| Formula | Space group | System | Method | Remark | Result | expt. |
|---|---|---|---|---|---|---|
| Ca1 Co1 O2 | P4/mmm, No. 123 | uniaxial strain ∥ [100]: -1.6% | DFT (PBE) | - | unit-cell edge length c 3.245 Å; crystallographic density Dx 4.635 g/cm³; mean nearest-neighbour distance 2.041 Å; minimum distance from Ca to its nearest neighbors 2.482 Å; d_max from Ca to its first coordination shell 2.518 Å; average lateral strain 0.561 % | - |
| rhombohedral trinickel disulfide | - | (11-20) biaxial strain, ε = +2.4% | DFT (PBE) | - | unit-cell edge length c 7.302 Å; crystallographic density Dx 5.759 g/cm³; mean nearest-neighbour distance 2.251 Å; minimum distance from Ni to its nearest neighbors 2.247 Å; d_max from Ni to its first coordination shell 2.588 Å; relative change in the (11-20) interplanar spacing -2.105 % | unstrained Ni3S2 (heazelwoodite, rhombohedral, R32): a = 5.746, c = 7.134 Å; unstrained Ni3S2 (heazlewoodite, R32): density = 5.82 g/cm³ |
| As1 Ba1 Cd1 F1 | P4/nmm, No. 129 | - | DFT (r2SCAN) | doubtful | unit-cell edge length c 9.576 Å | c = 9.547 Å (powder) |
| Ru9Pt | P-6m2 | -1.5% biaxial strain in the (10-10) plane | DFT (r2SCAN) | - | unit-cell edge length c 21.17 Å; crystallographic density Dx 13.67 g/cm³; mean nearest-neighbour distance 2.600 Å; minimum distance from Ru to its nearest neighbors 2.569 Å; d_max from Ru to its first coordination shell 2.737 Å; relative change in the (10-10) interplanar spacing 1.085 % | - |
| Al1 In1 S3 | P63/mmc, No. 194 | uniaxial strain ∥ [11-20]: -0.5% | DFT (PBEsol) | - | unit-cell edge length c 15.22 Å; crystallographic density Dx 3.877 g/cm³; mean nearest-neighbour distance 2.414 Å; minimum distance from S to its nearest neighbors 2.270 Å; d_max from S to its first coordination shell 2.654 Å; average lateral strain 0.188 % | - |
| monoclinic tungsten(VI) oxide | P21/c, No. 14 | uniaxial strain ∥ [001]: -1.6% | DFT (PBE) | - | unit-cell edge length c 7.743 Å | WO3 (monoclinic, P21/c): a = 7.297, b = 7.528, c = 7.68 Å (powder, P21/n setting, XRD Rietveld refinement, on the paper's own axes) |
| α-silver difluoride | - | (001) biaxial strain, ε = +3% | r2SCAN+D3(BJ) | doubtful | unit-cell edge length c 5.351 Å | AgF2 (Pbca): a = 5.073, b = 5.529, c = 5.813 Å (diffraction, on the paper's own axes) |
| ordered GeS0.5Te0.5 | R3m, No. 160 | (10-10) biaxial strain, ε = +1.5% | DFT (PBEsol) | - | unit-cell edge length c 20.00 Å; crystallographic density Dx 5.539 g/cm³; mean nearest-neighbour distance 2.661 Å; minimum distance from Ge to its nearest neighbors 2.542 Å; d_max from Ge to its first coordination shell 2.927 Å; relative change in the (10-10) interplanar spacing -0.987 % | - |
| Ag3 F8 H4 Li1 | R-3m, No. 166 | external pressure of 3 GPa | DFT (PBEsol) | doubtful | unit-cell edge length c 13.65 Å | - |
| O5 Ti1 W1 | Amm2, No. 38 | - | DFT (PBEsol) | doubtful | unit-cell edge length c 12.69 Å | - |
| Ge2 O5 Sn1 Zn1 | P3m1, No. 156 | - | rVV10 | doubtful | unit-cell edge length c 14.89 Å | - |
| Fe2CoPt5Ni2 | P4mm | -1% biaxial strain in the (100) plane | DFT (PBE) | - | unit-cell edge length c 18.36 Å; crystallographic density Dx 15.57 g/cm³; mean nearest-neighbour distance 2.647 Å; minimum distance from Pt to its nearest neighbors 2.621 Å; d_max from Pt to its first coordination shell 2.733 Å; relative change in the (100) interplanar spacing 0.731 % | - |
| smithsonite (zinc carbonate) | R-3c, No. 167 | (10-10) biaxial strain, ε = +1.5% | DFT (PBE) | - | unit-cell edge length c 15.47 Å; crystallographic density Dx 4.187 g/cm³; mean nearest-neighbour distance 1.463 Å; minimum distance from Zn to its nearest neighbors 2.125 Å; d_max from Zn to its first coordination shell 2.188 Å; relative change in the (10-10) interplanar spacing -1.125 % | unstrained ZnCO3 (calcite type, R-3c): density = 4.43 g/cm³; unstrained ZnCO3 (smithsonite, R-3c): a = 4.66, c = 15.02 Å |
| CABB | P4/mmm, No. 123 | uniaxial strain ∥ [100]: +1.5% | DFT (PBEsol) | - | unit-cell edge length c 11.37 Å; crystallographic density Dx 4.862 g/cm³; mean nearest-neighbour distance 2.978 Å; minimum distance from Ag to its nearest neighbors 2.795 Å; d_max from Ag to its first coordination shell 2.869 Å; average lateral strain -0.402 % | - |
| barium calcium tungstate | I4/m, No. 87 | (110) biaxial strain, ε = -1.2% | DFT (PBEsol) | - | unit-cell edge length c 8.328 Å; crystallographic density Dx 6.873 g/cm³; mean nearest-neighbour distance 2.119 Å; minimum distance from O to its nearest neighbors 1.920 Å; d_max from O to its first coordination shell 1.937 Å; relative change in the (110) interplanar spacing 0.773 % | unstrained Ba2CaWO6 (I4/m): a = 5.937, c = 8.402 Å (diffraction) |
| wurtzite gallium antimonide | - | (10-10) biaxial strain, ε = -1% | DFT (PBEsol) | - | unit-cell edge length c 7.028 Å; crystallographic density Dx 5.653 g/cm³; mean nearest-neighbour distance 2.630 Å; minimum distance from Sb to its nearest neighbors 2.630 Å; d_max from Sb to its first coordination shell 2.638 Å; relative change in the (10-10) interplanar spacing 0.647 % | unstrained GaSb (zincblende, F-43m): density = 5.62 g/cm³ |
| Al1 Bi1 O6 Sc1 Ti1 | R3, No. 146 | (0001) biaxial strain, ε = -0.8% | DFT (PBEsol) | doubtful: the cells may differ in a second way, such as a distortion that only some of them made, so their differences needn't come from the stated change | unit-cell edge length c 13.86 Å; crystallographic density Dx 6.162 g/cm³; mean nearest-neighbour distance 1.989 Å; minimum distance from Bi to its nearest neighbors 2.298 Å; d_max from Bi to its first coordination shell 2.298 Å; relative change in the (0001) interplanar spacing 2.587 % | - |
| 33R-silicon carbide | - | uniaxial strain ∥ [1-100]: -1% | DFT (PBE) | - | unit-cell edge length c 83.59 Å; crystallographic density Dx 3.194 g/cm³; mean nearest-neighbour distance 1.885 Å; minimum distance from C to its nearest neighbors 1.884 Å; d_max from C to its first coordination shell 1.903 Å; average lateral strain 0.147 % | SiC (6H, P63mc): density = 3.22 g/cm³ (ceramic, commercial pressure-densified, proprietary additives); unstrained SiC (33R, R3m): a = 3.073, c = 82.96 Å |
| N2 Ta1 W1 | P-6m2, No. 187 | (10-10) biaxial strain, ε = -1.5% | DFT (PBEsol) | - | unit-cell edge length c 5.657 Å; crystallographic density Dx 16.05 g/cm³; mean nearest-neighbour distance 2.172 Å; minimum distance from N to its nearest neighbors 2.165 Å; d_max from N to its first coordination shell 2.201 Å; relative change in the (10-10) interplanar spacing 1.061 % | - |
| Bi1 Ge1 Sb1 Te4 | R3m, No. 160 | uniaxial strain ∥ [1-100]: +1.2% | rev-vdW-DF2 | - | unit-cell edge length c 41.14 Å; crystallographic density Dx 6.780 g/cm³; mean nearest-neighbour distance 3.025 Å; minimum distance from Bi to its nearest neighbors 3.092 Å; d_max from Bi to its first coordination shell 3.224 Å; average lateral strain -0.382 % | - |
| K1 Li1 N2 Sn1 | P-4m2, No. 115 | (100) biaxial strain, ε = -0.5% | DFT (PBEsol) | - | unit-cell edge length c 6.187 Å; crystallographic density Dx 3.795 g/cm³; mean nearest-neighbour distance 2.236 Å; minimum distance from Li to its nearest neighbors 2.098 Å; d_max from Li to its first coordination shell 2.105 Å; relative change in the (100) interplanar spacing 0.244 % | - |
| silver aluminium telluride | I-42d, No. 122 | uniaxial strain ∥ [100]: +1.5% | DFT (LDA) | - | unit-cell edge length c 11.95 Å; crystallographic density Dx 5.575 g/cm³; mean nearest-neighbour distance 2.639 Å; minimum distance from Ag to its nearest neighbors 2.714 Å; d_max from Ag to its first coordination shell 2.716 Å; average lateral strain -0.600 % | unstrained AgAlTe2 (I-42d): c = 11.85 Å |
| lutetium tantalate | P-4m2, No. 115 | - | DFT (PBEsol) | doubtful | unit-cell edge length c 5.226 Å; mean nearest-neighbour distance 2.067 Å; d_max from O to its first coordination shell 2.537 Å | - |
| Al1 Ga2 In1 Sb4 | Pm, No. 6 | (001) biaxial strain, ε = +0.8% | DFT (PBE) | doubtful: the k-mesh, or the interpolation on it, may be too coarse | unit-cell edge length c 8.915 Å; crystallographic density Dx 4.991 g/cm³; mean nearest-neighbour distance 2.721 Å; minimum distance from In to its nearest neighbors 2.843 Å; d_max from In to its first coordination shell 2.860 Å; relative change in the (001) interplanar spacing -0.578 % | - |
| Cu1 O2 Sn1 | P4mm, No. 99 | - | rVV10 | doubtful | unit-cell edge length c 4.158 Å | - |
| bromine trifluoride | Cmc21, No. 36 | (001) biaxial strain, ε = -0.5% | PBE+D3(BJ) | - | unit-cell edge length c 6.051 Å; crystallographic density Dx 3.374 g/cm³; mean nearest-neighbour distance 1.876 Å; minimum distance from F to its nearest neighbors 1.805 Å; d_max from F to its first coordination shell 2.148 Å | BrF3 (Cmc21): a = 5.315, b = 7.305, c = 6.624 Å (diffraction, on the paper's own axes) |
| Co4 Ga1 Ge3 | R3, No. 146 | (11-20) biaxial strain, ε = +1% | DFT (PBEsol) | - | unit-cell edge length c 8.091 Å; crystallographic density Dx 8.938 g/cm³; mean nearest-neighbour distance 2.358 Å; minimum distance from Ga to its nearest neighbors 2.412 Å; d_max from Ga to its first coordination shell 2.850 Å; relative change in the (11-20) interplanar spacing -0.840 % | - |
| Ca1 Ga2 | R-3m, No. 166 | - | DFT (PBEsol) | - | unit-cell edge length c 27.89 Å; crystallographic density Dx 4.146 g/cm³; mean nearest-neighbour distance 2.679 Å | - |
| Tl2201 | I4/mmm, No. 139 | (100) biaxial strain, ε = +3% | DFT (PBE) | - | unit-cell edge length c 24.52 Å; crystallographic density Dx 7.423 g/cm³; mean nearest-neighbour distance 2.145 Å; minimum distance from O to its nearest neighbors 1.913 Å; d_max from O to its first coordination shell 2.074 Å; relative change in the (100) interplanar spacing -1.983 % | unstrained Tl2Ba2CuO6 (I4/mmm): a = 3.866, b = 3.866, c = 23.239 Å, density = 8.06 g/cm³ |
| Al2 Bi1 La1 O6 | I-42m, No. 121 | uniaxial strain ∥ [100]: +1.5% | DFT (r2SCAN) | - | unit-cell edge length c 7.573 Å; crystallographic density Dx 7.594 g/cm³; mean nearest-neighbour distance 2.020 Å; minimum distance from La to its nearest neighbors 2.513 Å; d_max from La to its first coordination shell 2.864 Å; average lateral strain -0.338 % | - |
| B2 La1 O6 Sc1 | R-3, No. 148 | uniaxial strain ∥ [11-20]: -1.5% | DFT (r2SCAN) | - | unit-cell edge length c 16.63 Å; crystallographic density Dx 4.240 g/cm³; mean nearest-neighbour distance 1.557 Å; minimum distance from Sc to its nearest neighbors 2.101 Å; d_max from Sc to its first coordination shell 2.120 Å; average lateral strain 0.605 % | - |
| Br3 Cs1 V1 | P63/mmc, No. 194 | (10-10) biaxial strain, ε = +1.5% | DFT (PBEsol) | not the ground state | unit-cell edge length c 6.481 Å; crystallographic density Dx 4.480 g/cm³; mean nearest-neighbour distance 2.827 Å; minimum distance from Cs to its nearest neighbors 3.711 Å; d_max from Cs to its first coordination shell 3.972 Å; relative change in the (10-10) interplanar spacing -0.803 % | unstrained Br3 Cs1 V1 (CsNiCl3 type, P63/mmc): a = 7.56, c = 6.32 Å |